Simulation summary

Boltzmann equation in PET-MAD, on a structure that the potential relaxed and DFT didn't predicts that hexagonal yttrium(III) phosphate in P6222 (temperature: 300) has a direction-averaged lattice thermal conductivity at room temperature from the phonon BTE with a machine-learning interatomic potential of 3.20 W/mK, a lattice thermal conductivity along the most conductive direction at room temperature from the Boltzmann transport equation with a machine-learned potential of 4.66 W/mK, a smallest principal value of the MLIP-based BTE lattice thermal conductivity tensor at room temperature of 2.47 W/mK, an anisotropy factor κ_lat(max)/κ_lat(min) at room temperature from the BTE with MLIP force constants of 1.89, a directionally averaged lattice thermal conductivity κ_L of the isotopically pure crystal at room temperature from the phonon BTE with an ML potential of 3.22 W/mK and a mean ratio of phonon linewidth to phonon frequency at room temperature from the Boltzmann equation with MLIP force constants of 2.1 %. Experimentally, YPO4 (I41/amd) has a thermal conductivity of 12.02 W/(m K) (polycrystal, 98% dense, 293 K, from thermal diffusivity and specific heat).
DFT-PBEsol gives hexagonal Ni2Ac2Br in P-6m2 an electrical resistivity of a square nanowire 8 nm wide at room temperature of 64.8 μΩ·cm.
DFT-PBEsol predicts that cubic GaPd2Si in Fm-3m has a logarithmic average phonon frequency ω_log of 9.5 meV, a λ_L (clean limit) of 38 nm, a clean-limit coherence length of 166 nm, a superconducting gap variation over the Fermi surface of 52 % and a product λ⟨ω²⟩ of EPC constant and mean square phonon frequency of 142 meV².
DFT-r2SCAN predicts that rhombohedral RuLu2S in R-3m has a magnetic moment of 0.00 μ_B/atom.